Task: estimate the PBE0 result for SnGe2S3 in P3m1 (remark: doubtful: the step to a band edge, which was taken from another method's bands, may not hold here).
Answer: calculated minimum direct energy gap 0.516 eV

Task: estimate the GGA-PBE result for La2Co2GaB2 in C2/c, No. 15.
Answer: mean atomic volume 16.0 Å³ per atom

Q: What does GGA-PBEsol give for Ba2NbZrO6 in P4/mmm, No. 123 (-4.5% (100) biaxial strain, out-of-plane dimension fixed) (remark: doubtful)?
A: The ΔE vs. the undeformed cell is 90.14 meV atom⁻¹.

Task: estimate the GGA-PBEsol result for EuSrVO4 in I4mm.
Answer: a-axis lattice constant 3.781 Å, unit cell dimension c 12.39 Å, ρ 6.648 g/cc, average nearest-neighbor distance ⟨d_NN⟩ 2.068 Å, smallest first-neighbour distance of vanadium 1.891 Å and maximum distance from V to its first-shell neighbors 2.036 Å

Task: estimate the PET-OMat-S (machine-learned potential) result for In4Ga3N7 in R3m, No. 160.
Answer: C44 56.64 GPa, Hill-averaged Poisson ratio 0.282, empirically predicted hardness H_V 10.20 GPa, polycrystalline longitudinal elastic wave velocity v_l 5.903 km/s, transverse elastic wave velocity in the polycrystal 3.251 km/s and Debye temperature from elastic wave velocities 445.2 K

Q: What does GGA-PBEsol give for LiCuBr2 in Pmn21, No. 31?
A: The calculated energy gap is 1.41 eV.

Q: What does LDA give for CdMgSSe in P3m1, No. 156 (+1% strain applied along the [1-100] axis)?
A: The m_e* is 0.15 mₑ.

Q: What does r²SCAN give for Si2GeN4 in P1 (-0.5% uniaxial strain along [010])?
A: The ΔE vs. the undeformed cell is 0.272 meV atom⁻¹ and the σ_uniaxial (tensile > 0) is -1.575 GPa.

Task: estimate the Stillinger-Weber (force field) result for CdZnS2 in R3m, No. 160 (-1.5% biaxial strain parallel to (10-10)).
Answer: mean atomic volume 21.7 Å³ per atom

Q: What does WC give for rutile SnO2 in P42/mnm, No. 136 (+1.5% biaxial strain parallel to (110))?
A: The hole conductivity effective mass (directional harmonic mean) is 1.331 mₑ.

Task: estimate the WC result for SrTiO3 in Amm2, No. 38.
Answer: calculated minimum direct energy gap 2.470 eV
When SrTiO3 (cubic perovskite, Pm-3m) is measured, the smallest direct gap is 3.77 eV (single crystal, 300 K, spectroscopic ellipsometry).

Q: What does GGA-PBE give for YInN2 in R-3m (on the lattice of ScInN2)?
A: The calculated energy gap is 1.06 eV.